Computed values

r2SCAN+U predicts that ZnMnSnO4 (space group P4122) has a volume of 12.0 Å³ per atom.
r²SCAN gives ScCo2Ga (space group Fm-3m) an interband ε2 (0.5 eV) of 45, an interband ε2 (0.75 eV) of 25, an interband ε2 (1 eV) of 22, an interband ε2 (1.25 eV) of 20, an interband ε2 (1.5 eV) of 20 and an interband ε2 (2 eV) of 20.
r2SCAN+U predicts that CoPtF6 (space group R-3) has a mean electron effective mass of 3.70 electron masses.
r2SCAN+rVV10 predicts that C10H9ClN4S (space group P-1) has an elastic constant (C44) of 8.9 GPa, an elastic constant (C55) of 7.0 GPa, an elastic constant (C66) of 6.2 GPa, an elastic constant (C14) of 0.4 GPa, an elastic constant (C15) of 4.2 GPa and an elastic constant (C16) of -3.2 GPa.
r²SCAN gives δ-AuSn (space group P63/mmc) a bulk modulus of 86 GPa.
r²SCAN gives γ-erbium pyrosilicate a shear modulus of 71.4 GPa, a Young's modulus of 185 GPa, a Poisson ratio of 0.30, a density of 6.03 g/cm³, a hydrostatic bulk modulus of 151 GPa and a universal anisotropy index of 1.0. Measurements on it find a Young's modulus of 144 GPa (polycrystal, nanoindentation) and a density of 5.98 g/cm³ (X-ray density).
r2SCAN+rVV10 gives MnTe2S6 (space group C2/m) a nearest neighbours (Mn–S) of 2.30 Å and a nearest neighbours (Te–S) of 2.51 Å.
r²SCAN predicts that Cs2ZrW3O12 (space group C2) has a hole mass (at 6° from the normal to the ab plane) of 1.7 m_e, a hole mass (along b) of 6.8 m_e and a hole mass (at 6° from a) of 7.5 m_e.